First-principles data

RbKAg<sub>2</sub> in Fm-3m, at 2 GPa by PET-OMAD-S (machine-learned potential) -> atomic volume 30 Å³ per atom
Ba<sub>2</sub>SrTi<sub>3</sub>O<sub>9</sub> in P4mm, +0.8% biaxial strain in the (001) plane by DFT (LDA) -> atomic volume 12 Å³ per atom
ZrO<sub>2</sub> in P4<sub>2</sub>/nmc, +1% uniaxial strain along [110] by MACE-MPA-0 (machine-learned potential) -> atomic volume 12 Å³ per atom; vs measured: unstrained ZrO2 (P42/nmc): volume = 11.13 Å³/atom (diffraction)
Ag<sub>2</sub>Cu<sub>2</sub>Al in R3m by DFT-PBEsol -> atomic volume 14 Å³ per atom